Computed values

formula	space group	case	experiment	theory	remark	result
HfTi₃O₈	No. 65	+1% isotropic strain within the (001) plane	-	GLLB-SC	-	theoretical smallest direct gap 4.099 eV
Rb6FeSb3	P21/m	-	-	GGA-PBE	-	magnetization M 0.30 Bohr magnetons per atom
CuMnRh2F12	P-1	-	-	HSEsol	not the ground state	magnetization M 0.25 Bohr magnetons per atom
ZnAl2O4 spinel	Fd-3m	-2.4% biaxial strain in the (001) plane	-	HSE06@PBE	-	theoretical smallest direct gap 6.182 eV
KMoS₂	No. 2	uniaxial [100] strain of +1%	-	SCAN	-	theoretical smallest direct gap 0.997 eV
PbTaO3	Pm-3m	-	-	optB88-vdW	-	lowest ω_opt(Γ) (< 0 if imaginary) 63.76 1/cm
FeNiB2	Pmn21	+1% biaxial strain in the (001) plane	-	GGA-PBEsol	-	theoretical band gap 0.00 eV
WNbS₄	No. 187	(0001)-plane biaxial strain: +1%, cell clamped out of plane	-	GGA-PBE	-	density of states N(E) averaged over approximately EF ± 0.2 eV 0.426 states/eV per atom
La2Mn2SnO9	C2/m	-	-	PBE+U	-	theoretical gap between occupied and unoccupied bands at the sampled k-points (may overestimate the band gap, reported as 0 below 0.1 eV) 1.00 eV
Zr₃Ti₂O₁₀	No. 139	-	-	MACE-MPA-0 (machine-learned potential)	-	lowest ω_opt(Γ) (< 0 if imaginary) -159.4 1/cm
GaN	-	+3% isotropic strain within the (0001) plane	unstrained GaN (wurtzite, P63mc): band gap 3.4 eV (optical)	HSE06@PBE	-	theoretical smallest direct gap 2.765 eV
Mg₂CdZnO₄	No. 123	-	-	r²SCAN	-	electron effective mass m* 0.24 m_0
Ag₂Cu₃InSn₂	No. 6	[001]–[010] shear strain: +1.5%	-	r²SCAN	-	density of states N(E) averaged over approximately EF ± 0.2 eV 0.318 states/eV per atom; strain energy 0.321 meV atom⁻¹; stress in shear 0.406 GPa
TiTaC₂	No. 123	constrained to the ZrTaC₂ lattice	-	GGA-PBEsol	-	mean nearest-neighbor separation 2.269 Å; Ti-site bond length averaged over the 6 nearest neighbours 2.273 Å
Hf3V2Se10	P-3m1	-1.5% biaxial strain in the (0001) plane	-	PBE+D3(BJ)	-	lattice parameter along the a axis 3.541 Å; c lattice constant 29.80 Å; density 7.324 g/cm3; mean nearest-neighbor separation 2.589 Å; minimum first-shell distance around V 2.519 Å; maximum first-shell bond length around vanadium 2.520 Å
WMoS₄	-	sheet, uniaxial Δa/a0 = +2% at fixed transverse dimensions, with a the shortest lattice vector	-	MACE-MPA-0 (machine-learned potential)	-	strain energy 5.345 meV atom⁻¹; 2D uniaxial stress σ (positive in tension) 2.834 N/m